DFT results

At the DFT-r2SCAN level, trigonal TaNbN2 [P3m1, no. 156] shows a formation energy of -0.94 eV/atom.
At the DFT-PBEsol level, orthorhombic NbVSi2 [Pmmm, no. 47] shows a formation energy of -0.36 eV/atom.
According to DFT-PBEsol, orthorhombic PbGe3O8 [Cmmm, no. 65] has a formation energy of -1.45 eV/atom.
At the DFT-PBE level, tetragonal TaSbO5 [I4mm, no. 107] shows a formation energy of -1.91 eV/atom.
At the SevenNet-0 (machine-learned potential) level, rhombohedral Li2TaSbO6 [R-3, no. 148] shows a formation energy of -2.21 eV/atom.
According to vdW-DF, orthorhombic Fe6CoNi [Amm2, no. 38] (remark: doubtful: it includes the strain energy of another functional's geometry) has a formation energy of 0.05 eV/atom.
According to DFT (LDA), orthorhombic SnSi3O8 [Immm, no. 71] (remark: doubtful: it includes the strain energy of another functional's geometry) has a formation energy of -2.74 eV/atom.
At the PET-OMat-S (machine-learned potential) level, rhombohedral Si3V2CN4 [R-3m, no. 166] shows a formation energy of -0.36 eV/atom.
At the revTPSS level, Cd6HgTe7 [R3m] (remark: doubtful: it includes the strain energy of another functional's geometry) shows a formation energy of -0.32 eV/atom.
According to PBE+D3, tetragonal InAl2N2As [I-4m2, no. 119] (remark: doubtful: it includes the strain energy of another functional's geometry) has a formation energy of -0.37 eV/atom.
According to DFT-PBEsol, CsCl-type cobalt monosilicide [Pm-3m, no. 221] has a formation energy of -0.53 eV/atom. As measured, CoSi (P213) has a formation enthalpy of -100.4 kJ/mol (298 K).
At the DFT-PBE level, monoclinic Ga6SbPS4 [C2/m, no. 12] shows a formation energy of -0.28 eV/atom.
According to DFT-PBEsol, monoclinic PdNi3Ge2Si2 [Pm, no. 6] (remark: doubtful: it includes the strain energy of another functional's geometry) has a formation energy of -0.46 eV/atom.
According to revPBE, LiAgCO3 [Cc] has a formation energy of -1.31 eV/atom.
According to PBE+D3, trigonal Al3NP2 [P3m1, no. 156] (remark: doubtful: it includes the strain energy of another functional's geometry) has a formation energy of -0.61 eV/atom.
According to revPBE, γ-HAlO2 [Cmc2_1, no. 36] (remark: doubtful: it includes the strain energy of another functional's geometry) has a formation energy of -2.14 eV/atom. Experimentally, it has a formation enthalpy of -996.1 kJ/mol (calorimetry).